First-principles data

Task: estimate the r²SCAN result for orthorhombic MnAl6 (remark: metallic, and in good metals electrons carry most of the heat).
Answer: ratio of bulk modulus to shear modulus 1.32, speed of sound (longitudinal) 7.35 km/s, shear-wave speed c_s 4.52 km/s, average sound velocity 4.98 km/s, characteristic Debye temperature Θ 599 K and κ_min 1.5 W/(m·K)

Q: What does r²SCAN give for La2NiN2 [I4/mmm, No. 139] (remark: metallic, and in good metals electrons carry most of the heat)?
A: The ratio of bulk modulus to shear modulus is 2.18, the speed of sound (longitudinal) is 5.18 km/s, the shear-wave speed c_s is 2.76 km/s, the average sound velocity is 3.09 km/s, the characteristic Debye temperature Θ is 357 K and the κ_min is 0.90 W/(m·K).

Q: What does r²SCAN give for MnCo2Al4 [R-3m] (remark: metallic, and in good metals electrons carry most of the heat)?
A: The ratio of bulk modulus to shear modulus is 1.58, the speed of sound (longitudinal) is 7.27 km/s, the shear-wave speed c_s is 4.26 km/s, the average sound velocity is 4.72 km/s, the characteristic Debye temperature Θ is 594 K and the κ_min is 1.6 W/(m·K).

Q: What does r²SCAN give for SrCaGaGeN [P21/m]?
A: The ratio of bulk modulus to shear modulus is 1.49, the speed of sound (longitudinal) is 4.99 km/s, the shear-wave speed c_s is 2.97 km/s, the average sound velocity is 3.29 km/s, the characteristic Debye temperature Θ is 351 K and the κ_min is 0.78 W/(m·K).

Task: estimate the r²SCAN+U result for Sr3Ni2O6 [R-3c, No. 167].
Answer: ratio of bulk modulus to shear modulus 1.77, speed of sound (longitudinal) 6.31 km/s, shear-wave speed c_s 3.58 km/s, average sound velocity 3.98 km/s, characteristic Debye temperature Θ 507 K and κ_min 1.4 W/(m·K)

Q: What does r²SCAN give for TaVMo6 [P4/mmm, No. 123] (remark: metallic, and in good metals electrons carry most of the heat)?
A: The ratio of bulk modulus to shear modulus is 2.34, the speed of sound (longitudinal) is 6.11 km/s, the shear-wave speed c_s is 3.19 km/s, the average sound velocity is 3.57 km/s, the characteristic Debye temperature Θ is 426 K and the κ_min is 1.1 W/(m·K).

Task: estimate the r²SCAN result for CoInSn [Fddd, No. 70] (remark: metallic, and in good metals electrons carry most of the heat).
Answer: ratio of bulk modulus to shear modulus 1.44, speed of sound (longitudinal) 3.97 km/s, shear-wave speed c_s 2.38 km/s, average sound velocity 2.64 km/s, characteristic Debye temperature Θ 298 K and κ_min 0.70 W/(m·K)

Q: What does r²SCAN give for Y12Cu6Bi [Im-3, No. 204] (remark: metallic, and in good metals electrons carry most of the heat)?
A: The ratio of bulk modulus to shear modulus is 2.49, the speed of sound (longitudinal) is 3.87 km/s, the shear-wave speed c_s is 1.98 km/s, the average sound velocity is 2.22 km/s, the characteristic Debye temperature Θ is 223 K and the κ_min is 0.50 W/(m·K).

Q: What does r²SCAN+rVV10 give for Bi3Te2S [P-3m1]?
A: The ratio of bulk modulus to shear modulus is 1.80, the speed of sound (longitudinal) is 2.73 km/s, the shear-wave speed c_s is 1.54 km/s, the average sound velocity is 1.72 km/s, the characteristic Debye temperature Θ is 160 K and the κ_min is 0.32 W/(m·K).

Task: estimate the r²SCAN result for ZrCr6Ge6 [Amm2, No. 38] (remark: metallic, and in good metals electrons carry most of the heat).
Answer: ratio of bulk modulus to shear modulus 1.00, speed of sound (longitudinal) 5.37 km/s, shear-wave speed c_s 3.52 km/s, average sound velocity 3.85 km/s, characteristic Debye temperature Θ 464 K and κ_min 1.1 W/(m·K)

Task: estimate the r²SCAN result for NbFeB [P-62m] (remark: metallic, and in good metals electrons carry most of the heat).
Answer: ratio of bulk modulus to shear modulus 1.41, speed of sound (longitudinal) 7.65 km/s, shear-wave speed c_s 4.62 km/s, average sound velocity 5.11 km/s, characteristic Debye temperature Θ 681 K and κ_min 1.9 W/(m·K)

Q: What does r²SCAN give for Sr5AgIn4 [P4/mmm] (remark: metallic, and in good metals electrons carry most of the heat)?
A: The ratio of bulk modulus to shear modulus is 1.69, the speed of sound (longitudinal) is 3.29 km/s, the shear-wave speed c_s is 1.89 km/s, the average sound velocity is 2.10 km/s, the characteristic Debye temperature Θ is 195 K and the κ_min is 0.38 W/(m·K).

Q: What does r²SCAN give for La3BiSn4O14 [R-3m, No. 166]?
A: The ratio of bulk modulus to shear modulus is 2.08, the speed of sound (longitudinal) is 6.30 km/s, the shear-wave speed c_s is 3.41 km/s, the average sound velocity is 3.81 km/s, the characteristic Debye temperature Θ is 471 K and the κ_min is 1.3 W/(m·K).

Task: estimate the r²SCAN result for reidite (zirconium(IV) silicate) [I41/a, No. 88].
Answer: ratio of bulk modulus to shear modulus 2.15, speed of sound (longitudinal) 8.81 km/s, shear-wave speed c_s 4.72 km/s, average sound velocity 5.27 km/s, characteristic Debye temperature Θ 732 K and κ_min 2.2 W/(m·K)
Experiment gives ZrSiO4 (I41/amd) a mean speed of sound of 5.351 km/s (measured elastic constants) and a Debye temperature of 718 K (single crystal, from elastic constants, mean sound speed from measured single-crystal elastic constants). Experiment gives ZrSiO4 (zircon, I41/amd) a transverse speed of sound of 4.828 km/s (single crystal, 298 K, Hill average from single-crystal elastic constants, ultrasonic pulse). Experiment gives ZrSiO4 (zircon, metamict) a longitudinal speed of sound of 8.308 km/s (single crystal, 298 K, metamict (radiation-damaged), Hill average from single-crystal elastic constants, ultrasonic pulse).

Task: estimate the r²SCAN result for Ti3NiZn2 [P4mm, No. 99] (remark: metallic, and in good metals electrons carry most of the heat).
Answer: ratio of bulk modulus to shear modulus 2.08, speed of sound (longitudinal) 5.91 km/s, shear-wave speed c_s 3.20 km/s, average sound velocity 3.57 km/s, characteristic Debye temperature Θ 435 K and κ_min 1.1 W/(m·K)

Task: estimate the r²SCAN result for Mg2Ag2Sn [P4/mbm] (remark: metallic, and in good metals electrons carry most of the heat).
Answer: ratio of bulk modulus to shear modulus 4.09, speed of sound (longitudinal) 3.64 km/s, shear-wave speed c_s 1.56 km/s, average sound velocity 1.77 km/s, characteristic Debye temperature Θ 194 K and κ_min 0.51 W/(m·K)

Q: What does r²SCAN give for ScIrGa4Al [P4/mmm, No. 123] (remark: metallic, and in good metals electrons carry most of the heat)?
A: The ratio of bulk modulus to shear modulus is 2.16, the speed of sound (longitudinal) is 4.84 km/s, the shear-wave speed c_s is 2.59 km/s, the average sound velocity is 2.90 km/s, the characteristic Debye temperature Θ is 335 K and the κ_min is 0.84 W/(m·K).

Q: What does r²SCAN give for ThNiSn [F-43m, No. 216]?
A: The ratio of bulk modulus to shear modulus is 1.99, the speed of sound (longitudinal) is 4.27 km/s, the shear-wave speed c_s is 2.34 km/s, the average sound velocity is 2.61 km/s, the characteristic Debye temperature Θ is 271 K and the κ_min is 0.61 W/(m·K).

Q: What does r²SCAN+U give for MgNiSiO4 olivine?
A: The ratio of bulk modulus to shear modulus is 1.81, the speed of sound (longitudinal) is 7.85 km/s, the shear-wave speed c_s is 4.43 km/s, the average sound velocity is 4.93 km/s, the characteristic Debye temperature Θ is 675 K and the κ_min is 2.0 W/(m·K).

Task: estimate the r²SCAN result for YSc4In15 [P4/mmm, No. 123] (remark: metallic, and in good metals electrons carry most of the heat).
Answer: ratio of bulk modulus to shear modulus 2.52, speed of sound (longitudinal) 3.68 km/s, shear-wave speed c_s 1.88 km/s, average sound velocity 2.10 km/s, characteristic Debye temperature Θ 220 K and κ_min 0.51 W/(m·K)

Task: estimate the r²SCAN+rVV10 result for SnS2 (stannic sulfide) [I-42d, No. 122].
Answer: ratio of bulk modulus to shear modulus 1.73, speed of sound (longitudinal) 3.02 km/s, shear-wave speed c_s 1.72 km/s, average sound velocity 1.92 km/s, characteristic Debye temperature Θ 190 K and κ_min 0.40 W/(m·K)

Q: What does r²SCAN give for Ti2CoIr [Fm-3m, No. 225] (remark: metallic, and in good metals electrons carry most of the heat)?
A: The ratio of bulk modulus to shear modulus is 2.33, the speed of sound (longitudinal) is 5.60 km/s, the shear-wave speed c_s is 2.93 km/s, the average sound velocity is 3.28 km/s, the characteristic Debye temperature Θ is 402 K and the κ_min is 1.1 W/(m·K).

Task: estimate the r²SCAN result for Ag2InAsS4 [P1, No. 1].
Answer: ratio of bulk modulus to shear modulus 2.61, speed of sound (longitudinal) 3.32 km/s, shear-wave speed c_s 1.67 km/s, average sound velocity 1.87 km/s, characteristic Debye temperature Θ 202 K and κ_min 0.49 W/(m·K)

Task: estimate the r²SCAN result for Ba4SnBi [I41/amd] (remark: metallic, and in good metals electrons carry most of the heat).
Answer: ratio of bulk modulus to shear modulus 2.20, speed of sound (longitudinal) 2.70 km/s, shear-wave speed c_s 1.44 km/s, average sound velocity 1.60 km/s, characteristic Debye temperature Θ 130 K and κ_min 0.23 W/(m·K)